Measurements on bulk CrBr3 (R-3) find an optical gap of 1.68 eV (4.2 K, optical absorption). A sheet of CrBr3 in R-3 (3 layers) was studied in GGA-PBE, where its calculated band gap Eg equals 1.47 eV.

Within GGA-PBE, a (001)-oriented surface of orthorhombic ordered W0.5Mo0.5 in Pmmm, orthorhombic (film 15.6 angstroms in thickness) is found to have an electronic density of states near the Fermi level (within about 0.2 eV) of 0.652 states/eV per atom.

Within r²SCAN, a (100)-oriented surface of D023-ZrGa3 (film 10.0 angstroms in thickness) is found to have a WF of 4.10 eV.

Within GGA-PBE, a neutral O interstitial in Au4Al5Zn3 in P-42m (24-atom cell, from the pure elements) is found to have a defect formation enthalpy ΔHf of -2.06 eV.

LaH2F in P6/mmm was studied in GGA-PBEsol, where its calculated minimum vertical band gap equals 2.313 eV.

A freestanding sheet of hafnium diselenide was studied in GGA-PBEsol, where its electron affinity (EA) equals 5.00 eV.

Within HSE, a (100)-oriented surface of tetragonal barium tritelluride in P-421m, tetragonal (film 11.9 angstroms in thickness) is found to have an electron affinity (EA) of 3.90 eV.

monoclinic Sn2Ge2Se2TeS in Pm, monoclinic was studied in optB88-vdW, where its calculated band gap Eg equals 0.57 eV.

Zinc substituting for gallium (4-fold site) in inverse spinel magnesium gallate in Imma, orthorhombic (1 out of 16) was studied in LDA, where its net spin magnetisation per cell equals 0.925 Bohr magnetons and its highest spin moment of any atom equals 0.156 Bohr magnetons.

Within PBE+D4, a (11-20)-oriented surface of 2H delafossite copper indium oxide (film 6.6 angstroms in thickness) (remark: doubtful: it includes the strain energy of another functional's geometry) is found to have an E_surf of 1.09 J m-2.

Within WC, the (110) surface of TiAl4 in C2/m (9.0 Å film) is found to have a calculated band gap Eg of 0.00 eV.

Oxygen substituting for nitrogen (site 3 of 6) in trigonal ordered Ga0.5Al0.5N in P3m1, trigonal (1 out of 24) was studied in GGA-PBEsol, where its a-axis lattice constant equals 3.155 angstrom, its unit-cell parameter c equals 15.33 angstrom, its average distance from the impurity site to the 4 nearest atoms equals 1.969 angstrom and its volume change per atom equals 0.822 %.

Tungsten substituting for molybdenum (site 2 of 2) in orthorhombic NbMo3Se8 in Imm2, orthorhombic (1 out of 6) was studied in optB88-vdW (remark: doubtful: the average over energy may be far from the value at the Fermi level itself, and can even change the other way), where its electronic density of states near the Fermi level (within about 0.4 eV) equals 0.273 states/eV per atom.

Chlorine substituting for sulfur (site 5 of 5) in monoclinic VSn4S5Se5 in Cm, monoclinic (Cl doping level: 20%) was studied in vdW-DF-cx (remark: doubtful: the moment doesn't fit the electron count, so bands are partly filled on this k-mesh), where its net spin magnetisation per cell equals 1.888 Bohr magnetons and its highest spin moment of any atom equals 1.739 Bohr magnetons.

Within HSE, a neutral tellurium-site vacancy (3-fold site) in rhombohedral GeSb2S2Te2 in R3m, rhombohedral (supercell size: 28 atoms) is found to have a calculated largest spacing between adjacent energy levels near the Fermi level of 0.590 eV and a calculated energy separation between the highest filled and lowest empty states of 0.590 eV.

A (100)-oriented surface of tetragonal ordered Sn0.5Ge0.5O2 in I-4m2, tetragonal (film 5.9 angstroms in thickness) was studied in r²SCAN, where its average distance from each atom to its closest neighbor equals 1.879 angstrom, its distance between the top and bottom atomic planes of the slab equals 5.015 angstrom and its shortest interatomic distance equals 1.735 angstrom.

Within r²SCAN, a (100)-oriented surface of β-lithium sulphate (film 8.1 angstroms in thickness) is found to have an electron affinity (EA) of 0.78 eV.

Si substituting for Ga (site 2 of 2) in Ga2AlN3 in P3m1 (1 in 8) was studied in GGA-PBE, where its ΔE_sub equals 0.31 eV.

Within PBE+D3, neutral gallium on the phosphorus site in monoclinic Ga3AlPAs3 in Pm, monoclinic (32-atom supercell, referenced to the pure elements) (remark: doubtful: it includes the strain energy of another functional's geometry) is found to have a defect formation enthalpy ΔHf of 2.58 eV.

Within LDA, a freestanding sheet of monoclinic WMoS2Te2 in Cm, monoclinic (1 monolayer) is found to have a calculated band gap Eg of 1.28 eV.

Within HSE, Sc3In2N5 in C2/m is found to have a calculated largest spacing between adjacent energy levels near the Fermi level of 2.791 eV and a calculated energy separation between the highest filled and lowest empty states of 2.791 eV.

orthorhombic WSiGe in Cmmm, orthorhombic was studied in LDA, where its electronic density of states near the Fermi level (within about 0.4 eV) equals 0.199 states/eV per atom.

Within r²SCAN, a (100)-oriented surface of orthorhombic W2MoGe2Si4 in Fmm2, orthorhombic (film 9.2 angstroms in thickness) is found to have a WF of 4.36 eV.

Sn2Si3C4Ge in P3m1 was studied in GGA-PBE, where its a-axis lattice constant equals 3.441 angstrom, its unit-cell parameter c equals 14.43 angstrom, its D_calc equals 4.963 g/cm^3, its average distance from each atom to its closest neighbor equals 2.038 angstrom and its shortest interatomic distance equals 1.877 angstrom.

Within r²SCAN, a (10-10)-oriented surface of hcp yttrium in P63/mmc, hexagonal (film 12.5 angstroms in thickness) (remark: doubtful: it includes the strain energy of another functional's geometry) is found to have an E_surf of 1.04 J m-2.

BaSr2Sn3O9 in P-3m1 was studied in AM05 (remark: doubtful), where its harmonic mean of the directional hole effective masses equals 0.994 m0.

Within SevenNet-0 (machine-learned potential), rhombohedral ordered AlP0.5As0.5 in R3m, rhombohedral is found to have a bulk modulus K of 83 GPa.

Within MACE-MPA-0+D3(BJ) (machine-learned potential), tetragonal HfZrSiGeO8 in I-4m2, tetragonal is found to have a bulk modulus K of 209 GPa.

Within r²SCAN, a neutral tellurium-site vacancy (site 4 of 4) in a sheet of BiSbSeTe2 (supercell size: 20 atoms) is found to have a geometric thickness (center to center of the outermost atoms) of 7.544 angstrom, an average displacement of first-nearest-neighbor atoms away from the defect site of -0.086 angstrom and a largest atomic shift in the host crystal of 0.262 angstrom.

spinel iron thioindate was studied in GGA-PBE, where its magnetic moment equals 0.57 μB per atom.

Within PBE+rVV10L, a (001)-oriented surface of orthorhombic MgTiN2 in Pnma, orthorhombic (film 7.1 angstroms in thickness) (remark: doubtful: it includes the strain energy of another functional's geometry) is found to have an E_surf of 1.57 J m-2.

trigonal Si2CGe in P3m1, trigonal was studied in GGA-PBEsol, where its volume per atom equals 15.0 Å³/atom.